- InCd₂NaSe₃S [Cm], keeping the NaCd₂GaSe₃S lattice: HSE06 theoretical smallest direct gap 2.103 eV
- PbNiF₆ [R3̄]: PET-OMat-S (machine-learned potential) volume 14.6 Å³ per atom [experiment: volume = 13.71 Å³/atom (diffraction)]
- In₂BiCsBr₆ [R3]: r²SCAN+SOC hole mass (harmonic mean over directions) 0.840 m_e
- Rb₂KP [Fm3̄m]: HSE06 mean electron mass 0.17 electron masses
- Al₂Pd₄YCa [P6̄m2]: PBEsol energy of formation -0.85 eV per atom
- InAl5P4Bi2 [P3m1]: r²SCAN lowest optical phonon at the zone centre (negative if imaginary) 17.45 cm⁻¹
- NiRh₂Zr [P4/mmm]: SevenNet-l3i5 (machine-learned potential) lowest optical phonon at the zone centre (negative if imaginary) 121.8 cm⁻¹
- RuTiHfN₃ [I4mm], keeping the HfTiNbN₃ lattice: PBEsol density of states within about 0.2 eV of the Fermi level 0.406 states/eV per atom, Drude plasma energy (mean over directions) 5.005 eV, Drude plasma energy (in the basal plane) 5.924 eV, Drude plasma energy (along c) 2.224 eV, resistivity times mean free path, ρλ (mean over directions) 11.82 10⁻¹⁶ Ω m², resistivity times mean free path, ρλ (in the basal plane) 8.479 10⁻¹⁶ Ω m²
- Cu₂Sn₃Al [Fmm2], -1.2% [010] uniaxial strain: BEEF-vdW density of states within about 0.2 eV of the Fermi level 0.395 states/eV per atom, energy relative to the unstrained cell 0.726 meV/atom, uniaxial stress, positive in tension -0.825 GPa
- Ir₃Cu [Cmmm]: LDA+SOC density of states within about 0.2 eV of the Fermi level 1.384 states/eV per atom, mean Fermi velocity 2.930 10⁵ m/s
- Ru₃Ti₅ [P4/mmm]: vdW-DF-C09 energy of formation -0.62 eV per atom
- Pt₃NiW [Cm]: EAM (force field) volume 14.6 Å³ per atom